crystal; space group; case; observed; theory; remark; result
Cu2 Pd1 Sr1; R-3m, #166; in the SrAgCu₂ lattice; -; WC; doubtful; density of electronic states g(E) within roughly 0.2 eV on either side of the Fermi level 0.394 states/eV per atom
Nb1 Ru2 Ti1; Cmcm, #63; -; -; OFR2; doubtful: the average over energy may be far from the value at the Fermi level itself, and can even change the other way; density of electronic states g(E) within roughly 0.2 eV on either side of the Fermi level 1.093 states/eV per atom
L10 iron platinum; -; -; ordered moment 2.8 μB (for Fe, by neutron diffraction, on a bulk sample); PBEsol; -; "density of electronic states g(E) within roughly 0.2 eV on either side of the Fermi level 0.638 states/eV per atom; mean Fermi velocity ⟨v_F⟩ 5.083 10⁵ m/s; spin polarization ratio near the Fermi energy -34.85 %; highest spin magnetic moment among all atomic sites 2.901 Bohr magnetons"
WTaSi2C4; P3m1; -; -; HISS; -; density of electronic states g(E) within roughly 0.2 eV on either side of the Fermi level 0.268 states/eV per atom
hafnium disilicide; P6₂22, #180; -; -; r2SCAN+SOC; -; density of electronic states g(E) within roughly 0.2 eV on either side of the Fermi level 0.320 states/eV per atom
Ga2 Mg1; Fd-3m, #227; -; -; r2SCAN; -; density of electronic states g(E) within roughly 0.2 eV on either side of the Fermi level 0.334 states/eV per atom
V2Ni3; I4/mmm; -; -; LDA; -; density of electronic states g(E) within roughly 0.2 eV on either side of the Fermi level 0.968 states/eV per atom
HfAu2Al; Fm-3m; -; -; PBEsol+SOC; -; "density of electronic states g(E) within roughly 0.2 eV on either side of the Fermi level 0.308 states/eV per atom; mean Fermi velocity ⟨v_F⟩ 7.875 10⁵ m/s"
Re1 S4 W1; P-6m2, #187; -; -; rVV10; -; density of electronic states g(E) within roughly 0.2 eV on either side of the Fermi level 0.651 states/eV per atom
Ag1 Ca1; Cmcm, #63; -; -; AM05; -; "density of electronic states g(E) within roughly 0.2 eV on either side of the Fermi level 0.586 states/eV per atom; mean Fermi velocity ⟨v_F⟩ 5.594 10⁵ m/s"
Si4C3Ge; P-43m; at 3 GPa; -; PBEsol; -; density of electronic states g(E) within roughly 0.2 eV on either side of the Fermi level 0.146 states/eV per atom
Cu1 La2 Pd1; P4/mmm, #123; -; -; r2SCAN; -; "density of electronic states g(E) within roughly 0.2 eV on either side of the Fermi level 0.857 states/eV per atom; mean Fermi velocity ⟨v_F⟩ 4.401 10⁵ m/s; Drude ħω_p (rms average over x, y and z) 4.817 eV; in-plane Drude plasma frequency 4.908 eV; ħω_p,c 4.630 eV; direction-averaged ρλ 11.42 10⁻¹⁶ Ω m²"
Bi1 Cu1 In1; P6₃mc, #186; -; -; HSE06; -; "density of electronic states g(E) within roughly 0.2 eV on either side of the Fermi level 0.374 states/eV per atom; Hill-averaged shear modulus G_H 17.62 GPa; Hill Young's modulus E_H 47.79 GPa; second-order elastic constant C11 79.45 GPa; second-order elastic constant C12 46.37 GPa; second-order elastic constant C13 46.12 GPa"
SnSe; Fmm2; at 3 GPa; -; HSE06; -; density of electronic states g(E) within roughly 0.2 eV on either side of the Fermi level 0.065 states/eV per atom
MgYZn2Hg; I-4m2; -; -; LDA; -; density of electronic states g(E) within roughly 0.2 eV on either side of the Fermi level 0.578 states/eV per atom
Co3 Ga1 Mg2; R-3m, #166; -; -; PBEsol; -; "density of electronic states g(E) within roughly 0.2 eV on either side of the Fermi level 0.893 states/eV per atom; spin polarization ratio near the Fermi energy -51.74 %; Hill-averaged shear modulus G_H 62.75 GPa; Hill Young's modulus E_H 161.1 GPa; second-order elastic constant C11 219.5 GPa; second-order elastic constant C12 95.98 GPa"
Ni2 Te1 Y2; P-6m2, #187; +1% biaxial strain parallel to (0001); -; r2SCAN; -; "density of electronic states g(E) within roughly 0.2 eV on either side of the Fermi level 1.091 states/eV per atom; energy relative to the unstrained structure 1.593 meV atom⁻¹; average in-plane stress (tensile positive) 1.202 GPa"
Al2 Fe3 Ge1; P4/mmm, #123; -; -; PBEsol; -; "density of electronic states g(E) within roughly 0.2 eV on either side of the Fermi level 0.912 states/eV per atom; spin polarization ratio near the Fermi energy -43.95 %; Hill-averaged shear modulus G_H 115.8 GPa; Hill Young's modulus E_H 291.6 GPa; second-order elastic constant C11 321.3 GPa; second-order elastic constant C12 146.1 GPa"
B1 Cd1; R-3m, #166; -; -; WC; -; "density of electronic states g(E) within roughly 0.2 eV on either side of the Fermi level 0.296 states/eV per atom; mean Fermi velocity ⟨v_F⟩ 9.107 10⁵ m/s"
Al1 Mn1 Ni1; P4/nmm, #129; -; -; optB88-vdW+SOC; -; density of electronic states g(E) within roughly 0.2 eV on either side of the Fermi level 0.857 states/eV per atom
ZrTiN2; Pmma; -; -; LDA; -; density of electronic states g(E) within roughly 0.2 eV on either side of the Fermi level 0.345 states/eV per atom
Ba1 Ga2 Sr1; P4/mmm, #123; -; -; PBEsol+D3(BJ); -; "density of electronic states g(E) within roughly 0.2 eV on either side of the Fermi level 0.648 states/eV per atom; mean Fermi velocity ⟨v_F⟩ 5.089 10⁵ m/s"
Cs2 Cu1 F6 Pb1; Fm-3m, #225; -; -; TM; -; "density of electronic states g(E) within roughly 0.2 eV on either side of the Fermi level 0.366 states/eV per atom; spin polarization ratio near the Fermi energy -99.94 %; highest spin magnetic moment among all atomic sites 0.713 Bohr magnetons"
Al3 Fe2; P-3m1, #164; -; -; WC; not the ground state; "density of electronic states g(E) within roughly 0.2 eV on either side of the Fermi level 0.771 states/eV per atom; spin polarization ratio near the Fermi energy -53.05 %; highest spin magnetic moment among all atomic sites 1.746 Bohr magnetons"